DFT results

1. La3SbS6 (space group P2_1): r2SCAN+rVV10 crystal density 4.52 g/cm^3, E_hull (compound itself excluded from the hull) 44 meV atom⁻¹, cohesive energy (E_coh) 5.33 eV/atom
2. monoclinic Cu2GeS3: HSE06 calculated minimum vertical gap between the valence and conduction bands 1.18 eV, calculated band gap including spin-orbit coupling 1.18 eV; vs measured: band gap = 1.59 eV (exciton photoluminescence)
3. intermetallic La8Ir24AuGa15 (space group Cmm2): r²SCAN formation energy per atom -0.71 eV/atom
4. Ba4Nb2WO12 (space group R3m): a fit to the RPA's screening (on r2SCAN's bands) screening parameter 1.41 Å⁻¹